## InAl3N4 (P3m1), -2% biaxial strain in the (0001) plane
PBEsol results
lattice parameter a: 3.143 angstrom
c lattice constant: 21.16 angstrom
density ρ: 4.620 g/cm^3
⟨d$_{NN}$⟩: 1.905 angstrom
min. Al–1NN distance: 1.865 angstrom
first-shell Al bond distance (max.): 1.914 angstrom

## Y$_{2}$GeSiO$_{7}$ (Cm), biaxial ε$_{∥}$ = -1.5%, (010) plane
PBE results
lattice parameter a: 6.876 angstrom
unit-cell parameter b: 9.304 angstrom
c lattice constant: 4.820 angstrom
density ρ: 4.303 g/cm^3
⟨d$_{NN}$⟩: 1.790 angstrom
min. Ge–1NN distance: 1.750 angstrom

## MnFe$_{3}$Ge$_{8}$ (manganese iron germanide) (C222)
LDA results
lattice parameter a: 4.850 angstrom
unit-cell parameter b: 8.137 angstrom
c lattice constant: 8.147 angstrom
density ρ: 8.299 g/cm^3
⟨d$_{NN}$⟩: 2.465 angstrom

## Ru$_{2}$Si (ruthenium silicide) (P6$_{3}$/mmc), at 16 gigapascals
PBEsol results
lattice parameter a: 4.075 angstrom
c lattice constant: 5.151 angstrom
density ρ: 10.32 g/cm^3
⟨d$_{NN}$⟩: 2.427 angstrom
average distance from the Ru site to its first coordination shell: 2.611 angstrom
experiment: Ru2Si (orthorhombic, Pnma) at ambient pressure: density = 9.75 g/cm³

## ordered GaP$_{0.75}$As$_{0.25}$ (Amm2)
PBE results
lattice parameter a: 3.937 angstrom
unit-cell parameter b: 7.871 angstrom
c lattice constant: 11.12 angstrom
density ρ: 4.306 g/cm^3
⟨d$_{NN}$⟩: 2.395 angstrom

## Cs2PtC2 (P-3m1)
PBEsol results
lattice parameter a: 5.598 angstrom
c lattice constant: 5.198 angstrom
density ρ: 5.708 g/cm^3
⟨d$_{NN}$⟩: 2.214 angstrom
experiment: a = 5.63, c = 5.229 Å (diffraction)

## ZrSnS$_{4}$ (zirconium tin sulfide), 2D sheet
LDA results
lattice parameter a: 3.604 angstrom
unit-cell parameter b: 6.336 angstrom
⟨d$_{NN}$⟩: 2.532 angstrom
thickness excluding van der Waals radii: 2.922 angstrom

## intermetallic TaIrCo$_{2}$ (P4/mmm), at 5 gigapascals
PBEsol results
lattice parameter a: 3.703 angstrom
c lattice constant: 3.643 angstrom
density ρ: 16.32 g/cm^3
⟨d$_{NN}$⟩: 2.597 angstrom
min. Co–1NN distance: 2.597 angstrom
first-shell Co bond distance (max.): 2.618 angstrom

## ordered HgSe$_{0.5}$Te$_{0.5}$ (R3m), [0001] axis strained uniaxially by +1%
PBE results
lattice parameter a: 4.558 angstrom
c lattice constant: 22.57 angstrom
density ρ: 7.454 g/cm^3
⟨d$_{NN}$⟩: 2.759 angstrom
min. Se–1NN distance: 2.712 angstrom
first-shell Se bond distance (max.): 2.769 angstrom

## Zn4SeS3 (P-43m)
PBEsol results
lattice parameter a: 5.429 angstrom
density ρ: 4.533 g/cm^3
⟨d$_{NN}$⟩: 2.341 angstrom
min. S–1NN distance: 2.330 angstrom
first-shell S bond distance (max.): 2.330 angstrom

## intermetallic MnFe$_{2}$PdNi$_{2}$ (Cm), biaxial ε$_{∥}$ = -1.2%, (001) plane
PBEsol results
lattice parameter a: 7.937 angstrom
unit-cell parameter b: 3.595 angstrom
c lattice constant: 5.162 angstrom
density ρ: 9.209 g/cm^3
⟨d$_{NN}$⟩: 2.469 angstrom
min. Pd–1NN distance: 2.549 angstrom

## ZrSi$_{3}$C$_{2}$Ge$_{2}$ (Cmm2), at 5 gigapascals
r2SCAN results
lattice parameter a: 6.494 angstrom
unit-cell parameter b: 7.701 angstrom
c lattice constant: 4.875 angstrom
density ρ: 4.696 g/cm^3
⟨d$_{NN}$⟩: 2.054 angstrom
⟨d⟩ from the Zr site to its 2 NNs: 2.224 angstrom